Calculated properties

- Ti-Ir-Zn-Al compound TiIrZnAl [F-43m], uniaxial strain ∥ [111]: -2%: DFT-HSE06 theoretical min. direct gap 1.431 eV
- boron nitride [F-43m], applied [110]–[001] shear of +0.75%: DFT-HSE06 theoretical min. direct gap 10.52 eV, energy relative to the unstrained structure 0.491 meV per atom, τ_shear 3.609 GPa; vs experiment: BN (hexagonal (layered), P63/mmc): smallest direct gap 6.42 eV (film, 300 K, photocurrent excitation spectroscopy)
- ordered CaS0.25Se0.75 [Cmmm], -1.2% biaxial strain parallel to (001): DFT-HSE06 theoretical min. direct gap 2.999 eV
- CsAgSnCl6 (cesium silver tin chloride) [P312], applied [11-20]–[1-100] shear of +2.25%: GW (G₀W₀@HSE06) theoretical min. direct gap 4.909 eV
- InCdPSe [R3m], -4.5% axial strain along [0001] at fixed cross-section: DFT-HSE06 theoretical min. direct gap 1.358 eV
- Ag2SiSe3 [Imm2]: DFT-HSE06 theoretical min. direct gap 0.690 eV
- HgCuAuSiS4 [I-4]: DFT-HSE06 theoretical min. direct gap 1.198 eV, orientationally averaged effective hole mass (harmonic average) 0.415 m_e
- Rb2TaSBr5 [I4mm], on the lattice of Cs2TaSBr5: DFT-HSE06 theoretical min. direct gap 2.897 eV
- TiGeO4 [I4_1/a]: DFT (LDA) theoretical min. direct gap 2.650 eV
- CsRb2InBr4 (cesium rubidium indium bromide) [P2/m], uniaxial strain ∥ [010]: +1.2%: DFT-HSE06 theoretical min. direct gap 4.118 eV
- ordered Sc0.4In0.2Ga0.4N [I4mm]: HSEsol theoretical min. direct gap 2.012 eV, orientationally averaged effective hole mass (harmonic average) 0.590 m_e
- Ti3Pt3Ge2Sn [I-4m2]: HSEsol theoretical min. direct gap 1.631 eV
- CaHfN2 (calcium hafnium nitride) [R-3m]: DFT-HSE06 theoretical min. direct gap 2.347 eV
- Ca3S2Te [P-3m1], -2.25% biaxial strain in the (0001) plane, other dimensions held: DFT-HSE06 theoretical min. direct gap 2.794 eV
- ordered Sr0.5Ca0.5Ag2S2 [C2/m]: DFT-HSE06 theoretical min. direct gap 1.801 eV
- Ru-Ga compound RuGa2 [Fddd], +2.25% biaxial strain in (001), no Poisson relaxation: DFT-HSE06 theoretical min. direct gap 1.463 eV
- Mg2CdHg4S7 (magnesium cadmium mercury sulfide) [R3m], +1.5% biaxial strain in (0001), no Poisson relaxation: DSH theoretical min. direct gap 1.373 eV
- BeCd3S4 [P-43m], +1% biaxial strain in the (001) plane: DFT-HSE06 theoretical min. direct gap 2.728 eV
- B3P2N [P3m1]: HISS theoretical min. direct gap 2.622 eV, orientationally averaged effective hole mass (harmonic average) 0.374 m_e, polycrystalline shear modulus in the Voigt-Reuss-Hill approximation 166.4 GPa, Young's modulus (Voigt–Reuss–Hill average) 397.6 GPa, c11 408.3 GPa, c12 151.5 GPa
- Mg5AsP7 [Cm]: GW (G₀W₀@r²SCAN) theoretical min. direct gap 1.373 eV
- Sr4Sb2O [I4mm]: BLYP theoretical min. direct gap 1.243 eV
- SnZrSiGeO7 [P1]: r²SCAN+rVV10 theoretical min. direct gap 3.383 eV
- kesterite-type ZnCu2GeTe4, uniaxial strain ∥ [100]: +1%: r²SCAN+D3(BJ)-ATM (remark: doubtful: the gap is so narrow that the bands may be crossed or inverted) theoretical min. direct gap 0.203 eV
- BaHgSe2 (barium mercury selenide) [Amm2], uniaxial strain ∥ [100]: +1%: DFT (LDA) theoretical min. direct gap 1.216 eV; vs experiment: unstrained BaHgSe2 (Pmc21): band gap 1.56 eV (optical diffuse reflectance spectroscopy)
- LaHSe2 [P2_1/m], in the LaHS2 lattice: DFT-PBEsol theoretical min. direct gap 1.314 eV
- delafossite CuScO2 [R-3m], +1.5% biaxial strain in (11-20), no Poisson relaxation: r²SCAN0 theoretical min. direct gap 4.724 eV, energy relative to the unstrained structure 7.285 meV per atom, mean in-plane stress (negative in compression) 5.959 GPa; vs experiment: unstrained CuScO2 (3-layer polytype, R-3m): optical gap 3.88 eV (powder, UV-vis absorption spectra)
- NaRhS2 (sodium rhodium sulfide) [R-3m]: DFT-HSE06 theoretical min. direct gap 2.141 eV
- ordered W0.25Mo0.75S0.25Se1.75 [P3m1]: HSE06+D3(BJ) theoretical min. direct gap 1.310 eV
- AgTeO [P1], -2% biaxial strain in the (001) plane: HSE12 theoretical min. direct gap 2.062 eV
- Hf3SSe5 [P3m1], at p = 2 GPa: rVV10 theoretical min. direct gap 1.121 eV
- zinc-blende CdSe [F-43m]: B3PW91 theoretical min. direct gap 1.774 eV; vs experiment: band gap 1.7 eV (zincblende, 300 K)
- AgLi2AsS4 [I-42m]: DD-r²SCANH theoretical min. direct gap 3.309 eV